According to DSH, trigonal MgZn5SeTe5 (P3m1, #156) has a theoretical largest E_g near the Fermi energy of 2.677 eV and a theoretical energy gap between occupied and unoccupied states of 2.677 eV.
According to r2SCAN+D3(BJ), neutral antisite Ag on the Te sublattice (4-fold site) in rhombohedral ScAgTe2 (R3m, #160) (28-atom supercell) has a theoretical largest E_g near the Fermi energy of 0.877 eV and a theoretical energy gap between occupied and unoccupied states of 0.000 eV.
According to RS-DDH, a neutral F vacancy (site 1 of 2) in Li2PbF6 (R3) (36-atom cell) (remark: doubtful) has a theoretical largest E_g near the Fermi energy of 3.987 eV.
At the LC-ωPBE level, Zn substituting for Mg (site 1 of 3) in Mg3Cd2HgTe6 (Cm) (1 in 9) shows a theoretical largest E_g near the Fermi energy of 6.425 eV and a theoretical energy gap between occupied and unoccupied states of 6.425 eV.
According to DD-RSH-CAM, H substituting for O in anatase TiO2 (I41/amd) (12.5% H) has a theoretical largest E_g near the Fermi energy of 3.008 eV, a theoretical energy gap between occupied and unoccupied states of 0.161 eV, a cell spin magnetic moment of 1 Bohr magnetons and a largest atomic spin magnetic moment of 0.359 Bohr magnetons. In experiments on undoped TiO2 (anatase, I41/amd), the band gap is 3.2 eV (bulk value).
According to HSE06+D3(BJ), P at the S position (next to 1 Mo and 2 Ti) in monoclinic TiMo2S3Se3 (Cm, #8) (on 1 of 9 sublattice sites) has a theoretical largest E_g near the Fermi energy of 0.390 eV.
According to DFT (r2SCAN), Sn at the Si position in tetragonal Ba2MgSi2O7 (P-421m, #113) (on 1 of 8 sublattice sites) has a theoretical largest E_g near the Fermi energy of 4.288 eV and a theoretical energy gap between occupied and unoccupied states of 4.288 eV. In experiments on Ba2MgSi2O7 (phase not stated), the band gap is 7.44 eV (approximate, host of Eu-doped phosphor, photoluminescence excitation).
At the PBE0 level, monoclinic SnSi5Ge6 (P2, #3) shows a theoretical largest E_g near the Fermi energy of 1.538 eV and a theoretical energy gap between occupied and unoccupied states of 1.538 eV.
According to WC, Ni at the Sn position in orthorhombic Cd2SnO4 (Pbam, #55) (on 1 of 4 sublattice sites) has a theoretical largest E_g near the Fermi energy of 0.576 eV and a theoretical energy gap between occupied and unoccupied states of 0.576 eV.
According to hybrid DFT (HSE06), a neutral vacancy on the O sublattice (next to 1 Ge and 2 Hf) in monoclinic Hf2SnGeO8 (C2/m, #12) (36-atom supercell) has a theoretical largest E_g near the Fermi energy of 2.973 eV and a theoretical energy gap between occupied and unoccupied states of 2.973 eV.
At the HSE12 level, K at the Ba position in tetragonal Ba6ZrO8 (I4/mmm, #139) (on 1 of 12 sublattice sites) shows a theoretical largest E_g near the Fermi energy of 3.688 eV, a theoretical energy gap between occupied and unoccupied states of 0.000 eV, a cell spin magnetic moment of 1 Bohr magnetons and a largest atomic spin magnetic moment of 0.354 Bohr magnetons.
According to hybrid DFT (HSE06), Zn at the Hf position in Th3P4-type Hf3N4 (dopant: Zn, 16.7%) has a theoretical largest E_g near the Fermi energy of 2.330 eV and a theoretical energy gap between occupied and unoccupied states of 0.000 eV. Experimentally, undoped Hf3N4 (I-43d) has a band gap of 1.8 eV (at an unstated temperature, by x-ray absorption and emission).